DFT results

Crystal; Space group; System; Theory; Remark; Result; measured
Sr4ScNbO8; C2/m; -; GGA-PBEsol; doubtful: it includes the strain energy of another functional's geometry; formation enthalpy -3.1 eV/atom; -
PtLi; Pm3̄m; -; GGA-PBE; -; V/N 13 Å^3/atom; PtLi (P-6m2): volume 13.62 Å³/atom (diffraction)
Bi₃AgNa₂S₆; C2/m; +1% biaxial strain in the (001) plane, other dimensions held; GGA-PBE; -; "mean distance to the closest neighbouring atom 2.845 Å; shortest Na nearest-neighbour distance 2.932 Å; maximum first-shell Na–neighbour separation r_max 2.988 Å"; -
ordered Ge₀.₃₇₅Si₀.₆₂₅; Cmm2; -; SCAN; -; calculated min. direct gap 0.576 eV; -
ZnTe (zinc telluride); P6₃mc; +1% biaxial strain in the (0001) plane; Stillinger-Weber (force field); -; V/N 29 Å^3/atom; unstrained ZnTe (F-43m): volume 28.22 Å³/atom (diffraction)
Sc2InGaSe6; R3; -; GGA-PBEsol; -; "a-axis length 6.718 Å; c 18.07 Å; density ρ 5.278 g/cm^3; mean distance to the closest neighbouring atom 2.618 Å; shortest Se nearest-neighbour distance 2.586 Å; maximum first-shell Se–neighbour separation r_max 2.825 Å"; -
InSc₂C MAX phase; -; -; GGA-PBEsol; -; formation enthalpy -0.6 eV/atom; -
NiHfGeSi; Pm; +1.2% biaxial strain in the (001) plane; GGA-PBEsol; -; calculated Eg 0.0 eV; -